| Compound | Space group | System | Method | V/N [Å³/atom] | experiment |
|---|---|---|---|---|---|
| Pb2ZrTiO6 | P4mm | - | SCAN | 14 | - |
| GeSi9 | R3m | - | DFT-r2SCAN | 20 | - |
| ilmenite-type MnTiO3 | - | uniaxial strain ε = +1% along [0001] | rigid-ion Morse (force field) | 11 | unstrained MnTiO3 (R-3): volume 10.89 Å³/atom (diffraction) |
| In3AlB2N6 | Cm | - | PET-MAD-S 1.6 (machine-learned potential) | 11 | - |
| GeSiCSn | Pmm2 | - | DFT-PBE | 19 | - |
| cubic BaZrO3 | - | - | DFT-PBEsol | 15 | volume 14.73 Å³/atom (diffraction) |
| Ta2Nb2CN3 | P3m1 | ε_biax = +1.5% in the (0001) plane | DFT-PBE | 11 | - |
| ZnSiN2 | R3m | - | DFT-PBEsol | 10 | - |
| SiO2 | Fddd | +1.2% uniaxial strain along [001] | DFT-PBEsol | 14 | unstrained SiO2 (P3221): volume 12.55 Å³/atom (diffraction) |
| Co | Fm-3m | - | vdW-DF2 | 12 | volume 11.13 Å³/atom (291 K, diffraction) |
| WS2 | P63/mmc | uniaxial strain ε = -2.4% along [11-20] | MACE-MPA-0+D3(BJ) (machine-learned potential) | 18 | unstrained WS2 (P63/mmc): volume 17.68 Å³/atom (diffraction) |
| Co4GeSi3 | R3 | ε_biax = -1.5% in the (0001) plane | DFT-PBEsol | 11 | - |
| In2Al3N5 | R-3m | - | CHGNet 0.3.0 (machine-learned potential) | 10 | - |
| Li2TaSe2 | P-4m2 | - | SevenNet-0 (machine-learned potential) | 21 | - |
| KLiTe | P4/nmm | ε_biax = +2% in the (001) plane | SevenNet-l3i5 (machine-learned potential) | 31 | unstrained KLiTe (P4/nmm): volume 30.12 Å³/atom (diffraction) |
| cubic double perovskite Sr2AlTaO6 | - | - | rev-vdW-DF2 | 12 | - |